First-principles data

crystal & space group & system & method & computed band gap [eV] & experiment \\
\hline
AlPt2Hf2Sb & I-42d, no. 122 & - & HISS+SOC & 1.30 & - \\
Cs2TeCl4Br2(100) & I4/mmm, no. 139 & 3.8 Å thick film & HSE & 3.53 & - \\
Al5Ag2Ni(11-20) & R3m, no. 160 & 7.1 Å thick film & HSE & 0.00 & - \\
Pt2YCa & - & film, in (110) orientation,, around 10 Å in thickness, indices relative to the ordered structure's axes, outermost Ca exchanged for Sc & HSE & 0.00 & - \\
GaCu2CaGe(100) & Imm2, no. 44 & 12.0 Å thick film & r²SCAN+SOC & 0.00 & - \\
Zn3MgO4(010) & P2_1/m, no. 11 & 6.0 Å thick film & HSE & 2.04 & Mg0.25Zn0.75O (alloy, wurtzite, P63mc): band gap 3.8 eV (film, 300 K, optical absorption) \\
MgSbSe2I & C2/m, no. 12 & - & HISS+SOC & 2.05 & - \\
NiCoRh2Sc4 & C2/m, no. 12 & - & GGA-PBEsol & 0.00 & - \\
Al2CuPd6(100) & Fmmm, no. 69 & 4.0 Å thick film & HSE & 0.00 & - \\
InGaSe3 & C2/m & sheet, 1 layer & HSE06+D3(BJ) & 2.15 & - \\
In2Ir2Sr(100) & I4/mmm, no. 139 & 4.5 Å thick film & r²SCAN+SOC & 0.00 & - \\
CdCa2Sb2(010) & Pnma, no. 62 & 6.9 Å thick film & HISS+SOC & 0.72 & - \\
NbZrSe3Te & Pm, no. 6 & - & GGA-PBEsol & 0.00 & - \\
Ga4AlN2P3 & R3m & (11-20) surface, 3.6 Å film & optB88-vdW & 2.38 & - \\
CdCsAs & - & film, in (100) orientation,, around 9 Å in thickness, indices relative to the ordered structure's axes, outermost As exchanged for Bi & LDA & 0.00 & - \\
Na4RbCsAsP & C2, no. 5 & - & HSE & 0.72 & - \\